With r2SCAN, we obtain for ScNi3N (Pm-3m) a mass density of 6.90 g cm⁻³, a decomposition energy ΔEd (compound minus competing phases) of 548 meV/atom, an energy of cohesion of 4.88 eV/atom and an electronic DOS g(EF) of 0.44 per eV per atom.
Calculations on KRbCsP (F-43m) with diffusion Monte Carlo on cohesion (with LDA's fixed nodes) yield a DMC atomization energy per atom of 1.75 eV/atom.
With r2SCAN+U, we obtain for FeCuSr2O6 (Fm-3m) a formation energy from the elements of -1.91 eV/atom.
Calculations on Pm4S3 (R-3m) with r2SCAN+rVV10 yield a mass density of 6.31 g cm⁻³, a decomposition energy ΔEd (compound minus competing phases) of 25 meV/atom and an electronic DOS g(EF) of 0.54 per eV per atom.
With r2SCAN, we obtain for Rb3CrO4F (I4/mcm) a theoretical Eg (direct) of 3.39 eV.
Calculations on 1T-TiTe2 with rev-vdW-DF2 yield a magnetization M of 0.00 Bohr magnetons per atom.
With r2SCAN+rVV10, we obtain for Mo2SnO8 (P-3m1) a cell volume per atom of 15.2 A^3/atom.
With HSEsol, we obtain for CuYSe2 (P21/c) a magnetization M of 0.00 Bohr magnetons per atom.
Calculations on VOBr (I4/m) with PBE yield a magnetization M of 0.67 Bohr magnetons per atom.
With PBE, we obtain for CsFe2O4H (P21) a cell volume per atom of 18.1 A^3/atom.
With a Pourbaix diagram (r2SCAN, with tabulated energies of ions and oxides), we obtain for OsInO4 (I41md) (pH: 7) a thermodynamic driving force for aqueous decomposition at pH 7 and a potential of 1.23 V of 0.18 eV/atom, a fraction of non-O, non-H atoms dissolved or released as gas at pH 7 and 1.23 V of 50 % and a Pilling–Bedworth ratio for the O-containing solids formed at pH 7 and 1.23 V of 0.9.
Calculations on Tl3Lu2 (Fdd2) with r2SCAN yield a formation energy from the elements of -0.26 eV/atom.